First-principles data

DFT-HSE06 run on tetragonal LiRuTeO₆ (space group P4₂nm) finished: computed smallest direct gap = 1.81 eV
DFT-HSE06 run on HgHfCl6 (space group R-3) finished: computed smallest direct gap = 3.41 eV, computed E_g (with SOC) = 3.40 eV, computed spin-orbit-corrected direct band-gap energy = 3.40 eV
DFT-HSE06 run on monoclinic K₂SiO₂(OH)₂·5H₂O (space group P2₁) finished: computed smallest direct gap = 6.64 eV, computed E_g (with SOC) = 6.50 eV
DFT-HSE06 run on Na3AgCl4 (space group I4/mmm) finished: computed smallest direct gap = 5.19 eV, computed E_g (with SOC) = 3.63 eV
DFT-HSE06 run on beta′-MoO₃ finished: computed smallest direct gap = 2.83 eV, computed E_g (with SOC) = 2.82 eV [expt.: MoO3 (Pnma): band gap = 2.8 eV (powder, diffuse reflectance); MoO3 (orthorhombic alpha-MoO3, Pnma): smallest direct gap = 3.2 eV (nanostructure, diffuse reflectance spectroscopy)]
DFT-HSE06 run on PdTeO3 (space group P21/m) finished: computed smallest direct gap = 2.47 eV, computed E_g (with SOC) = 2.02 eV, computed spin-orbit-corrected direct band-gap energy = 2.43 eV
DFT-HSE06 run on Cs3DyY2S6 (space group C2/m) (remark: 4f levels left out) finished: computed smallest direct gap = 3.38 eV
DFT-HSE06 run on triclinic Ba₂Cu₃F₁₂ (space group P-1) finished: computed smallest direct gap = 0.66 eV
DFT-HSE06 run on LiCuPdO4 (space group Imma) finished: computed smallest direct gap = 2.52 eV
DFT-HSE06 run on trigonal TlPbInBr₆ (space group P-31c) finished: computed smallest direct gap = 3.25 eV, computed E_g (with SOC) = 3.00 eV, computed spin-orbit-corrected direct band-gap energy = 3.18 eV
DFT-HSE06 run on trigonal PaRhSbH (space group P3m1) finished: computed smallest direct gap = 0.82 eV, computed E_g (with SOC) = 0.35 eV, computed spin-orbit-corrected direct band-gap energy = 0.58 eV
DFT-HSE06 run on KSbPo2 (space group C2/c) finished: computed smallest direct gap = 0.98 eV, computed E_g (with SOC) = 0.50 eV, computed spin-orbit-corrected direct band-gap energy = 0.64 eV
GW (G0W0 from r2SCAN) run on orthorhombic Co₂Mn₃O₈ (space group Pmn2₁) finished: computed smallest direct gap = 1.38 eV, computed E_g (with SOC) = 1.30 eV, VBM splitting between the two spin channels = 0.80 eV, CBM splitting between the two spin channels = 0.13 eV, quasiparticle weight at the valence band maximum = 0.60, Z(CBM) = 0.67
DFT-r2SCAN run on half-Heusler TiNiGe (space group F-43m) finished: computed smallest direct gap = 1.65 eV
DFT-HSE06 run on orthorhombic CaP₄O₁₁ (space group Cmce) finished: computed smallest direct gap = 7.41 eV, computed E_g (with SOC) = 7.41 eV
DFT-HSE06 run on rhombohedral CaTiO₃ (space group R-3) finished: computed smallest direct gap = 5.43 eV, computed E_g (with SOC) = 5.43 eV [expt.: CaTiO3 (orthorhombic perovskite, Pnma): smallest direct gap = 3.5 eV (Gamma-Gamma, approximate); CaTiO3 (perovskite, Pnma): band gap = 3.56 eV]
DFT-r2SCAN run on trigonal AlP₃O₉ (space group P-3c1) finished: computed smallest direct gap = 6.58 eV
DFT-HSE06 run on monoclinic SrPt(PO₄)₂ (space group C2/m) finished: computed smallest direct gap = 3.78 eV, computed E_g (with SOC) = 3.53 eV, computed spin-orbit-corrected direct band-gap energy = 3.79 eV
DFT-HSE06 run on triclinic C₁₀H₁₂INO₆S (space group P1) finished: computed smallest direct gap = 4.81 eV, computed E_g (with SOC) = 4.77 eV, computed spin-orbit-corrected direct band-gap energy = 4.79 eV
DFT-HSE06 run on Na3Sr3Bi2P (space group P-62m) finished: computed smallest direct gap = 1.14 eV, computed E_g (with SOC) = 0.82 eV, computed spin-orbit-corrected direct band-gap energy = 0.82 eV
DFT-HSE06 run on rhombohedral Cs₂LiV₃F₁₂ (space group R-3) finished: computed smallest direct gap = 3.32 eV
DFT-HSE06 run on monoclinic CrPaSe₄ (space group C2/c) finished: computed smallest direct gap = 1.07 eV, computed E_g (with SOC) = 0.97 eV
DFT-r2SCAN run on Ca2BiTaO6 (space group Cmc21) finished: computed smallest direct gap = 3.68 eV, computed E_g (with SOC) = 3.24 eV
DFT-HSE06 run on trigonal CaPtGeO₆ (space group P-31c) finished: computed smallest direct gap = 0.77 eV